Computed values

* InGaAlSb<sub>3</sub> (Cm, No. 8): r2SCAN0 theoretical width of the largest electronic gap close to E<sub>F</sub> 1.932 eV, theoretical energy of the lowest unoccupied state relative to the highest occupied state 1.932 eV
* LiMgInO<sub>3</sub> (Imm2, No. 44), N substituting for O (site 3 of 3), 1-in-15 replacement: HSE theoretical width of the largest electronic gap close to E<sub>F</sub> 2.483 eV, theoretical energy of the lowest unoccupied state relative to the highest occupied state 2.483 eV, net μ<sub>spin</sub> per cell 1 μB, largest on-site spin moment 0.564 μB
* Rb<sub>2</sub>MnSe<sub>2</sub> (Ibam, No. 72): HSEsol (remark: not the ground state) theoretical width of the largest electronic gap close to E<sub>F</sub> 2.418 eV, theoretical energy of the lowest unoccupied state relative to the highest occupied state 2.418 eV, largest on-site spin moment 4.519 μB
* KCrS<sub>2</sub>O<sub>8</sub> (P-3, No. 147): evGW0@r2SCAN theoretical width of the largest electronic gap close to E<sub>F</sub> 6.733 eV, theoretical energy of the lowest unoccupied state relative to the highest occupied state 6.733 eV
* Li5ReN4 (Pmmn): DD-r2SCANH theoretical width of the largest electronic gap close to E<sub>F</sub> 4.709 eV, theoretical energy of the lowest unoccupied state relative to the highest occupied state 4.709 eV
* InGa<sub>3</sub>N<sub>4</sub> (P3m1, No. 156), neutral Ga vacancy (site 1 of 6), 48-atom host supercell: r2SCAN+D3(BJ) theoretical width of the largest electronic gap close to E<sub>F</sub> 0.451 eV, theoretical energy of the lowest unoccupied state relative to the highest occupied state 0.082 eV [experiment: InGa3N4 (alloy, P63mc): band gap 2.55 eV (film, 105 nm, 295 K, optical transmission)]
* In<sub>3</sub>Al<sub>5</sub>N<sub>8</sub> (Cm, No. 8), neutral N vacancy (site 5 of 8), 48-atom host supercell: HSE theoretical width of the largest electronic gap close to E<sub>F</sub> 2.632 eV, theoretical energy of the lowest unoccupied state relative to the highest occupied state 0.000 eV
* GeSi4O10 (F222): DD-RSH-CAM theoretical width of the largest electronic gap close to E<sub>F</sub> 11.41 eV, theoretical energy of the lowest unoccupied state relative to the highest occupied state 11.41 eV
* Lu6WO12 (R-3): HSE theoretical width of the largest electronic gap close to E<sub>F</sub> 4.249 eV, theoretical energy of the lowest unoccupied state relative to the highest occupied state 4.249 eV
* W<sub>2</sub>S<sub>3</sub>Te, isolated sheet: LDA theoretical width of the largest electronic gap close to E<sub>F</sub> 1.587 eV, theoretical energy of the lowest unoccupied state relative to the highest occupied state 1.587 eV
* ScZn2SbO6 (R3), neutral Zn vacancy (site 2 of 2), 40-atom cell: HSE theoretical width of the largest electronic gap close to E<sub>F</sub> 3.860 eV, theoretical energy of the lowest unoccupied state relative to the highest occupied state 0.185 eV, net μ<sub>spin</sub> per cell 2 μB, largest on-site spin moment 0.264 μB
* NaCaLuH6 (P-6), neutral Lu-on-Na antisite, 54-atom cell: TASK theoretical width of the largest electronic gap close to E<sub>F</sub> 4.463 eV, theoretical energy of the lowest unoccupied state relative to the highest occupied state 0.000 eV
* Al2MnO8W (Cmmm), Al-site Ga, substitution level 1/4: TASK theoretical width of the largest electronic gap close to E<sub>F</sub> 0.757 eV, theoretical energy of the lowest unoccupied state relative to the highest occupied state 0.757 eV
* PtBr<sub>2</sub>I<sub>2</sub> (C2/m, No. 12): r2SCAN+D3(BJ) theoretical width of the largest electronic gap close to E<sub>F</sub> 0.402 eV, theoretical energy of the lowest unoccupied state relative to the highest occupied state 0.402 eV
* HfVO<sub>4</sub> (C2/m, No. 12), N substituting for O (site 1 of 4), 1-in-24 replacement: HSE (remark: doubtful) theoretical width of the largest electronic gap close to E<sub>F</sub> 3.017 eV
* In<sub>3</sub>Al<sub>3</sub>P<sub>5</sub>As (P1, No. 1), neutral P vacancy (site 2 of 5), 24-atom host supercell: HSE theoretical width of the largest electronic gap close to E<sub>F</sub> 0.629 eV, theoretical energy of the lowest unoccupied state relative to the highest occupied state 0.000 eV
* Cs2AgAs (Cmcm), neutral Cs interstitial, 32-atom cell: r²SCAN theoretical width of the largest electronic gap close to E<sub>F</sub> 1.227 eV, theoretical energy of the lowest unoccupied state relative to the highest occupied state 0.000 eV
* stannite Cu2CdSnS4 (I-42m): B3LYP (remark: doubtful) theoretical width of the largest electronic gap close to E<sub>F</sub> 1.271 eV [experiment: band gap 1.29 eV (stannite, direct)]
* MgY<sub>2</sub>HfO<sub>6</sub> (P2<sub>1</sub>/c, No. 14): HISS theoretical width of the largest electronic gap close to E<sub>F</sub> 7.304 eV, theoretical energy of the lowest unoccupied state relative to the highest occupied state 7.304 eV
* Ga<sub>6</sub>P<sub>4</sub>SbAs (C222, No. 21): M06-SX theoretical width of the largest electronic gap close to E<sub>F</sub> 1.664 eV, theoretical energy of the lowest unoccupied state relative to the highest occupied state 1.664 eV
* CaAl2O4 (P21/m), K substituting for Ca, 1 in 4: revM06 (remark: doubtful: the run may have ended in a false, metastable or unconverged electronic or spin state) theoretical width of the largest electronic gap close to E<sub>F</sub> 6.863 eV, net μ<sub>spin</sub> per cell 0.500 μB, largest on-site spin moment 0.216 μB
* HfGe<sub>3</sub>Si<sub>2</sub>N<sub>8</sub> (C2/m, No. 12), C substituting for N (next to 1 Ge, 1 Hf and 2 Si), 1-in-16 replacement: HSE theoretical width of the largest electronic gap close to E<sub>F</sub> 1.273 eV, theoretical energy of the lowest unoccupied state relative to the highest occupied state 1.273 eV, net μ<sub>spin</sub> per cell 1 μB, largest on-site spin moment 0.380 μB
* SnGe<sub>2</sub>Si<sub>13</sub> (Cm, No. 8), neutral Ge antisite on the Si site (site 3 of 9), 32-atom host supercell: HSE theoretical width of the largest electronic gap close to E<sub>F</sub> 0.719 eV, theoretical energy of the lowest unoccupied state relative to the highest occupied state 0.719 eV
* enargite-type Cu<sub>3</sub>PSe<sub>4</sub>: PBEsol+D3 (remark: doubtful) theoretical width of the largest electronic gap close to E<sub>F</sub> 0.286 eV [experiment: optical gap 1.4 eV (at room temperature, by diffuse reflectance, on a powder)]
* MgCdSSe (Pmc21), P substituting for S, 1 in 8: BLYP+D3(BJ) theoretical width of the largest electronic gap close to E<sub>F</sub> 1.388 eV, theoretical energy of the lowest unoccupied state relative to the highest occupied state 0.225 eV
* Rb5AgAs2 (R-3m): AM05 theoretical width of the largest electronic gap close to E<sub>F</sub> 0.471 eV, theoretical energy of the lowest unoccupied state relative to the highest occupied state 0.471 eV
* NiTeO2 (P1), neutral O vacancy (site 7 of 8), 32-atom cell: r2SCAN50 theoretical width of the largest electronic gap close to E<sub>F</sub> 3.667 eV, theoretical energy of the lowest unoccupied state relative to the highest occupied state 3.667 eV, net μ<sub>spin</sub> per cell 0.000 μB, largest on-site spin moment 1.767 μB
* Ag<sub>3</sub>NO<sub>3</sub>Se (R3c, No. 161), Ge substituting for Se, 1-in-4 replacement: r²SCAN (remark: doubtful) theoretical width of the largest electronic gap close to E<sub>F</sub> 0.554 eV
* Y2Sc5InN8 (P4/mmm), neutral In-on-Sc antisite (site 2 of 2), 32-atom cell: r2SCANh theoretical width of the largest electronic gap close to E<sub>F</sub> 1.512 eV, theoretical energy of the lowest unoccupied state relative to the highest occupied state 1.512 eV
* Ag<sub>2</sub>CdSiS<sub>4</sub> (Pmn2<sub>1</sub>, No. 31), Zn substituting for Ag, 1-in-8 replacement: r²SCAN theoretical width of the largest electronic gap close to E<sub>F</sub> 1.395 eV, theoretical energy of the lowest unoccupied state relative to the highest occupied state 0.000 eV [experiment: undoped Ag2CdSiS4 (Pmn21): band gap 2.56 eV (powder, diffuse reflectance)]
* SnGeTe<sub>2</sub> (Cm, No. 8), Sb substituting for Sn (site 3 of 4), 1-in-12 replacement: HSE theoretical width of the largest electronic gap close to E<sub>F</sub> 0.491 eV, theoretical energy of the lowest unoccupied state relative to the highest occupied state 0.000 eV
* Ca<sub>3</sub>Mg<sub>2</sub>Cu<sub>2</sub>P<sub>4</sub> (P-3m1, No. 164): HSE theoretical width of the largest electronic gap close to E<sub>F</sub> 0.986 eV, theoretical energy of the lowest unoccupied state relative to the highest occupied state 0.986 eV